DFT results

BLYP gives orpiment (As2S3) (No. 14) a lattice parameter a of 5.085 Å, a unit-cell parameter b of 17.922 Å, a length of lattice vector c of 12.521 Å and a crystallographic angle β of 113.97 °. In the lab, it shows a = 4.263, b = 9.606, c = 12.184 Å (monoclinic alpha (orpiment), 300 K, P21/c setting, synchrotron powder XRD, on the paper's own axes).
HSEsol predicts that Ce3Ga3Ge2O10S3 (No. 190) has a net magnetization of 0.14 μB/atom.
DFT (PBEsol) predicts that Ag2In2GeSe6 (No. 9) has a volume of 25.6 Å³ per atom. When it is measured, the volume is 25.76 Å³/atom (diffraction).
r²SCANh predicts that ceria (CeO2) (No. 225) has an incompressibility of 203 GPa. Experiment gives CeO2 (Fm-3m) a bulk modulus of 202 GPa (cubic fluorite, high-pressure powder XRD).
MS2 gives K2Mn(SO4)2·2H2O (No. 2) a formation energy from the elements of -1.51 eV per atom. When K2Mn(SO4)2(H2O)2 (phase not stated) is measured, the formation enthalpy is -743.7 kcal/mol (298 K).
r²SCAN+D3 predicts that Cs2CrO4 (Pnma) has a calculated band-gap energy of 3.49 eV.
r²SCAN+U with independent particles and HSE06's gap, where absorption reaches 1 per μm gives rock-salt FeO (based on the r²SCAN + U crystal structure) (remark: by direct transitions alone, 1.04 eV above the indirect gap) a calculated optical gap E_opt of 3.26 eV.
HSE06 hybrid DFT predicts that Ag3PO4 (P-43n) has a calculated band-gap energy of 1.77 eV.